{"compound": "rhombohedral AgP2BiSe6", "space_group": "R-3, no. 148", "system": "2D sheet, 4 ML", "method": "r2SCAN+D3(BJ)", "mean NN distance [angstrom]": 2.327, "z_max − z_min of the atomic positions [angstrom]": 23.60, "mean interlayer d-spacing [angstrom]": 6.676}
{"compound": "(0001) dhcp Pd surface", "system": "15.8 Å thick", "method": "optB88-vdW", "surface energy σ [J/m²]": 1.58, "lab value": "Pd (fcc, Fm-3m): mean surface energy 2.1 J/m²"}
{"compound": "(11-20) rhombohedral HfSiC2 surface", "space_group": "R3m, no. 160", "system": "9.8 Å thick", "method": "r²SCAN", "VBM depth below vacuum [eV]": 3.79}
{"compound": "(0 1 0) orthorhombic IrSbS surface", "space_group": "Pmn2_1, no. 31", "system": "9.8 Å thick", "method": "PBE", "remark": "doubtful: it includes the strain energy of another functional's geometry", "surface energy σ [J/m²]": 1.60}
{"compound": "(11-20) rhombohedral GeS surface", "space_group": "R3m, no. 160", "system": "22.6 Å thick", "method": "BLYP", "theoretical band gap [eV]": 0.63, "lab value": "bulk GeS (phase not stated): band gap 1.65 eV (direct)"}
{"compound": "(1 1 0) cubic NiMoWTi surface", "space_group": "F-43m, no. 216", "system": "6.6 Å thick", "method": "PBE", "surface energy σ [J/m²]": 2.34}
{"compound": "BaGe3", "space_group": "P63/mmc", "method": "r²SCAN", "remark": "doubtful: it includes the strain energy of another functional's geometry", "heat of formation [eV per atom]": -0.34}
{"compound": "(11-20) hexagonal TiSiC2 surface", "space_group": "P6_3mc, no. 186", "system": "8.0 Å thick", "method": "HSE06", "VBM depth below vacuum [eV]": 4.74}
{"compound": "delafossite InAgO2", "space_group": "R-3m, no. 166", "system": "neutral F in an interstitial position, supercell size: 28 atoms", "method": "r2SCAN+D3(BJ)", "total magnetic moment per cell [μB]": 0.999, "highest spin moment of any atom [μB]": 0.136}
{"compound": "(11-20) hexagonal TiZrN2 surface", "space_group": "P-6m2, no. 187", "system": "4.6 Å thick", "method": "LDA", "remark": "doubtful: it includes the strain energy of another functional's geometry", "surface energy σ [J/m²]": 2.89}
{"compound": "(1 1 0) orthorhombic AlInCu surface", "space_group": "Fmmm, no. 69", "system": "4.4 Å thick", "method": "PBEsol", "work function [eV]": 4.32}
{"compound": "monoclinic B2PN", "space_group": "Cm, no. 8", "method": "r²SCAN", "remark": "doubtful", "conduction-band effective mass [m₀]": 0.55}
{"compound": "(1 1 0) InP surface", "system": "6.2 Å thick", "method": "HSEsol", "electron affinity (EA) [eV]": 4.54, "lab value": "electron affinity 4.4 eV ((110) face, derived from the photoelectric threshold)"}
{"compound": "orthorhombic TiHfN", "space_group": "Pmn2_1, no. 31", "method": "PBEsol", "density of states within about 0.2 eV of the Fermi energy [states/eV per atom]": 0.459}
{"compound": "(1 0 0) tetragonal WO3 surface", "space_group": "P4/ncc, no. 130", "system": "13.4 Å thick", "method": "PBE", "mean NN distance [angstrom]": 1.812, "extent of the slab's atomic coordinates along the surface normal [angstrom]": 13.40, "minimum interatomic distance [angstrom]": 1.723}
{"compound": "(0 1 0) orthorhombic VYSi2 surface", "space_group": "Pmc2_1, no. 26", "system": "5.4 Å thick", "method": "LDA", "density of states within about 0.2 eV of the Fermi energy [states/eV per atom]": 1.337}